[r2SCAN+U] triclinic CuPO3F (space group P-1, #2): formation energy = -2.06 eV/atom
[r2SCAN] Zr3InN (space group Pm-3m): formation energy = -0.96 eV/atom
[r2SCAN] orthorhombic Mg2GaSbN4 (space group Pmn21, #31): formation energy = -0.56 eV/atom
[HSE06] Y4CuS3 (space group Pm-3m): formation energy = -1.65 eV/atom
[r2SCAN] orthorhombic HfMoSi (space group Pnma, #62): formation energy = -0.74 eV/atom
[r2SCAN+rVV10] K2S2 (space group P-62m): formation energy = -1.12 eV/atom; vs experiment: formation enthalpy -432 kJ/mol, or -1.12 eV/atom (powder, 298.15 K, National Bureau of Standards selected value from evaluated thermochemical measurements)
[r2SCAN+rVV10] monoclinic Rb2Sb3Te6 (space group C2/m, #12): formation energy = -0.44 eV/atom
[r2SCAN+rVV10] monoclinic CsSbS2 (space group P21/c, #14): formation energy = -0.89 eV/atom
[HSE06] CaMgS2 (space group R-3m): formation energy = -1.93 eV/atom
[r2SCAN+U] orthorhombic MnTeO3 (space group Pnma, #62): formation energy = -1.55 eV/atom
[HSE06] thortveitite-type Mg2P2O7: formation energy = -2.66 eV/atom
[r2SCAN] tetragonal BaS3 (space group P-421m, #113): formation energy = -1.28 eV/atom
[rev-vdW-DF2] rhombohedral La2O (space group R-3m, #166): formation energy = -1.82 eV/atom
[HSE06] Ba2La2O5 (space group Cmce): formation energy = -3.05 eV/atom
[r2SCAN] orthorhombic Hf2AlGe3 (space group Amm2, #38): formation energy = -0.52 eV/atom
[r2SCAN] tetragonal Bi2CoFeO6 (space group P4mm, #99): formation energy = -1.36 eV/atom
[r2SCAN] MgAs2O4 (space group P42/mbc): formation energy = -1.82 eV/atom
[r2SCAN] tetragonal ZrIn (space group P4/mmm, #123): formation energy = -0.43 eV/atom
[PBEsol] La2Te (space group Pnma): formation energy = -1.01 eV/atom
[r2SCAN] CuAu-I-type MnPd: formation energy = -0.55 eV/atom
[PBEsol] rhombohedral Ge5Te6 (space group R-3m, #166): formation energy = -0.08 eV/atom
[HSE06] triclinic Li2Zr12O25 (space group P1, #1): formation energy = -3.39 eV/atom
[HSE06+D3] trigonal Ge2Sb2Te5: formation energy = -0.09 eV/atom; vs experiment: formation enthalpy -96.16 kJ/mol, or -0.1107 eV/atom (layered tetradymite-like, 298 K, silver-saturated, extrapolated from 455-505 K, EMF of galvanic cells)
[HSE06] monoclinic Ga2Al2GeO8 (space group C2/m, #12): formation energy = -2.37 eV/atom
[r2SCAN] trigonal Lu2UO6 (space group P321, #150): formation energy = -3.63 eV/atom
[r2SCAN] tetragonal La5Cu2Au3Al15 (space group I4mm, #107): formation energy = -0.64 eV/atom
[r2SCAN+rVV10] orthorhombic CsHgScTe3 (space group Cmcm, #63): formation energy = -1.05 eV/atom
[r2SCAN] tetragonal AgGaGeSe4 (space group I-4, #82): formation energy = -0.45 eV/atom
[r2SCAN] tetragonal Ti4MoCo3 (space group P4/mmm, #123): formation energy = -0.30 eV/atom
[r2SCAN+U] orthorhombic CrSbO4 (space group Cmmm, #65): formation energy = -1.99 eV/atom
[r2SCAN+rVV10] monoclinic Sb4As3S (space group Pm, #6): formation energy = 0.02 eV/atom
[r2SCAN] chalcopyrite AgAlSe2 (space group I-42d, #122): formation energy = -0.74 eV/atom